When SnSi5Ge6 (C2) (-2% biaxial strain in the (010) plane) is calculated with PBEsol, the maximum distance from Si to its first-shell neighbors is 2.414 Å and the relative change in the (010) interplanar spacing is 1.560 %. When rock-salt zinc telluride (Fm3̄m) is calculated with revPBE (remark: without LO-TO splitting), the highest-frequency Γ mode without LO–TO splitting is 77 cm⁻¹. In experiments on ZnTe (zinc blende, F-43m), the highest zone-centre phonon is 177 cm⁻¹ (single crystal, 300 K, off-resonance Raman). We ran PBE on ordered ZnS₀.₆Se₀.₄ (R3m) and found that its mean atomic volume is 21.6 Å^3/atom. We ran PBEsol on GeSi5N8 (Pm) (+2.4% biaxial strain in the (010) plane) and found that its mean atomic volume is 11.3 Å^3/atom. We ran PBEsol on LuScAl₂O₆ (I4̄2m) (on the lattice of LaScAl2O6) and found that its calculated minimum direct band gap is 2.877 eV. We ran MEAM (force field) on MnFeNi₂ (Pmm2) (-1.2% uniaxial strain along [100]) and found that its E(ε) − E(0) is 1.132 meV atom⁻¹ and its tension-positive uniaxial stress is -2.672 GPa. We ran r2SCAN+D3(BJ)-ATM on LiAuO (I4/mmm) (remark: without LO-TO splitting) and found that its highest-frequency Γ mode without LO–TO splitting is 583 cm⁻¹. When ordered Ge₀.₅Si₀.₅O₂ (Cmmm) is calculated with PBE, the calculated minimum direct band gap is 2.599 eV.